Formula & Space group & Case & Theory & Result & experiment \\
\hline
beta-gallia & C2/m, no. 12 & - & LAK & lattice constant a 12.371 Å; lattice constant b 3.074 Å; lattice constant c 5.859 Å; cell angle β 103.79 degrees & a = 4.982, c = 13.433 Å (298 K, on the paper's own axes) \\
L12 scandium trialuminide & - & - & HSE06+D3 & volume 16.2 Å³ per atom & - \\
monoclinic AsSeI & P2$_1$/c, no. 14 & based on the r²SCAN-rVV10 crystal structure & LC-ωPBE & computed least direct gap 6.62 eV & - \\
CuFeS2 & I-42d & - & r2SCAN+rVV10 & formation energy -0.53 eV per atom & formation enthalpy -194 kJ/mol (at 298.15 K, from equilibrium measurements) \\
α-beryllium dihydride & Ibam, no. 72 & - & AM05 & bulk modulus 24 GPa & - \\
tetragonal Ti$_2$Na$_2$As$_2$O & I4/mmm, no. 139 & - & RPBE & volume 18.9 Å³ per atom & - \\
MgCu2-type lanthanum dialuminide & - & - & LDA & formation energy -0.50 eV per atom & formation enthalpy -150.7 kJ/mol \\
rhombohedral manganese bismuth telluride (Bi$_2$MnTe$_4$) & R-3m, no. 166 & - & LDA & isotropic shear modulus 23.4 GPa; isotropic Young's modulus 59.2 GPa; isotropic Poisson's ratio 0.267; elastic constant C11 75.9 GPa; elastic constant C12 25.0 GPa; elastic constant C13 31.2 GPa & - \\
gamma′-Fe4N & Pm-3m & - & PBE+U & volume 12.5 Å³ per atom & Fe4N (P-43m): volume 10.89 Å³/atom (diffraction) \\
perovskite barium zirconium trisulfide & - & based on the r²SCAN-rVV10 crystal structure & G0W0@PBE & computed least direct gap 1.97 eV & band gap 1.88 eV (powder, diffuse reflectance) \\
cubic Nb$_4$GaS$_8$ & F-43m, no. 216 & - & r²SCAN & formation energy -1.20 eV per atom & - \\
KTP-type RTP & - & - & GGA-PBE & isotropic shear modulus 47.1 GPa; isotropic Young's modulus 118 GPa; isotropic Poisson's ratio 0.247; elastic constant C11 141 GPa; elastic constant C12 40.5 GPa; elastic constant C13 44.3 GPa & - \\